Simulation summary

In experiments on unstrained Fe0.333Co0.333Ni0.333 (alloy, Fm-3m), the saturation moment per atom is 1.702 μB (5 K, SQUID magnetometry). Within GGA-PBE, CoFeNi [P3m1] (shear strain of +3.6% between the [0001] and [1-100] directions) is found to have a net spin moment of 1.61 Bohr magnetons per atom.
Within GGA-PBE, CoIrRuW [Pmmm] (in the NbRuIrCo lattice) is found to have a net spin moment of 0.00 Bohr magnetons per atom.
Within PBE+U, O7PbV3 [P2_1/m] is found to have a net spin moment of 0.27 Bohr magnetons per atom.
Within TPSS, TiVO4 [P21/c] is found to have a net spin moment of 0.17 Bohr magnetons per atom.
CaCrBO4 [Ccc2] was studied in PBE+U, where its net spin moment equals 0.43 Bohr magnetons per atom.
Within PBE+U, Fe2Li3O6Sn [P-1] is found to have a net spin moment of 0.00 Bohr magnetons per atom.
As measured, GaMn3 (I4/mmm) has a saturation moment per atom of 0.1 μB (D0_22). Within revPBE, D022 GaMn3 [I4/mmm] is found to have a net spin moment of 0.40 Bohr magnetons per atom.
Ag2Li4Mn2O7 [C2] was studied in PBE+U, where its net spin moment equals 0.53 Bohr magnetons per atom.
Sr2NiWO6 [P4/mbm] was studied in DFT-LDA, where its net spin moment equals 0.06 Bohr magnetons per atom.
Within GGA-PBEsol, MnWP2 [P-6m2] (at 3 GPa) is found to have a net spin moment of 0.00 Bohr magnetons per atom.
O6RuSr2Zr [P4/mmm] (initial space group P4/mmm) was studied in r²SCAN, where its net spin moment equals 0.21 Bohr magnetons per atom.
MnO3Sb [I4mm] was studied in rev-vdW-DF2, where its net spin moment equals 0.00 Bohr magnetons per atom.
Within AM05, Co2Fe2MnNi [P4/mmm] is found to have a net spin moment of 2.16 Bohr magnetons per atom.
Within r2SCAN+rVV10, CCr2N2Zr [I4mm] ((001) in-plane biaxial strain of -1.2%) is found to have a net spin moment of 0.87 Bohr magnetons per atom.
Within GGA-PBEsol, CdCoO2 [P-4m2] (-0.5% uniaxial strain along [110]) is found to have a net spin moment of 0.00 Bohr magnetons per atom.
Within r²SCAN, groutite (HMnO2) is found to have a net spin moment of 0.00 Bohr magnetons per atom.